First-principles data

We ran optB86b-vdW on a sheet of WMoTe4 (tungsten molybdenum telluride) (+2% biaxial strain in its plane) and found that its electron affinity is 4.08 eV.

We ran PET-OMat-S (machine-learned potential) on BaSr2Nb3O9 (P4/mmm) (+1.6% biaxial strain in the (110) plane) and found that its volume is 14.1 Å³ per atom.

We ran r2SCAN+rVV10 on Hf2ZrSe6 (P-31m) and found that its volume is 25.4 Å³ per atom.

When BaSrTi2O6 (barium strontium titanium oxide) (P4mm, no. 99) is calculated with PBE, the theoretical smallest direct gap is 2.388 eV. Experiment gives BaSrTi2O6 (alloy, Pm-3m) a smallest direct gap of 3.96 eV (film, optical transmittance).